Simulation summary

Crystal; Symmetry; Case; Method; Remark; Computed band gap [eV]; experimental value
CdZn₄S₅; I4̄m2; in the unit cell of CdZn₄Se₅; AM05; -; 1.09; CdZn4S5 (alloy, F-43m): band gap = 3.25 eV (film, 190 nm, optical absorption)
InAl₃N₄; Cm; in the unit cell of GaAl₃N₄; DFT (LDA); -; 2.96; -
K₃Na₃Au₆As₄; Cm; -; PBE+D3; -; 0.32; -
zinc-blende aluminium phosphide; F4̄3m; under uniaxial strain of +1.5% in the [001] direction, other dimensions fixed; GW (G0W0 from PBE); -; 2.26; unstrained AlP (F-43m): band gap = 2.45 eV (300 K)
GeAs₂S₂Te₂; Imm2; external pressure of 1 GPa; DFT-PBEsol; -; 0.00; -
PbTaAsO₆; P312; -; HSE06@PBE; -; 2.79; -
beta-tin monotelluride; -; -; r2SCAN+rVV10; doubtful: so small a gap may close between the k-points; 0.05; band gap = 0.18 eV (NaCl type, 300 K)
ScTaO₄ (scandium tantalate); P2₁; -; GW (G0W0 from PBE); -; 4.54; -
LuAlO₃ (LuAP); R32; -; optB86b-vdW; -; 4.09; -
CaCdZnS₃; P3m1; +2% biaxial strain parallel to (0001), zero out-of-plane strain; hybrid DFT (HSE06); -; 2.33; -
spinel cadmium aluminate; Fd3̄m; -; LDA (VWN); -; 2.72; -
Al6As; R-3m; -; BLYP; -; 0.00; -
LiSbS₂; R3̄m; uniaxially strained by -1% along [112̄0]; LAK; -; 1.49; -
cubic SrF2; Fm-3m; +1% biaxial strain in the (110) plane; DFT-PBEsol; -; 6.82; -
InGaN₂; P4̄m2; -; GW (G0W0 from PBE); -; 0.70; In0.5Ga0.5N (alloy, wurtzite, P63mc): band gap = 1.75 eV (film, 295 K, optical absorption)
monoclinic ZrO2; P21/c; -1.6% biaxial strain in the (010) plane; PBE0@PBE; -; 6.35; unstrained ZrO2 (P21/c): band gap = 5.5 eV
SnPb₂S₃; Immm; (001) in-plane biaxial strain of +1.5%; hybrid DFT (HSE06); -; 0.21; -
PtSi (platinum silicide); Pm3̄m; -; revPBE; -; 0.00; PtSi (phase not stated): band gap = 0 eV (metallic, no gap)
ScPb2TaO6; Pmm2; +1% biaxial strain in the (001) plane, other dimensions held; DFT-PBEsol; -; 2.41; -
MgTa2O6; P42/mnm; at 8 GPa; GLLB-SC; -; 5.43; MgTa2O6 (P42/mnm) at ambient pressure: band gap = 4.28 eV (absorption edge in optical transmission)
Sn₄S₅Se₃; Cm; -; PBE0@PBE; -; 1.89; SnS1.25Se0.75 (alloy, P-3m1): optical gap = 1.71 eV (300 K, piezoreflectance)
NaCl-type cesium bromide; -; -; hybrid DFT (HSE06); -; 5.37; CsBr (Pm-3m): band gap = 7.3 eV
Na₂CuClBr₂; P3m1; -; r2SCAN+D3(BJ); -; 2.11; -
WMo₃S₈; Cm; uniaxially strained by +1% along [010]; vdW-DF-cx; doubtful: the k-points may have missed a band edge, or a crossing of bands; 0.82; -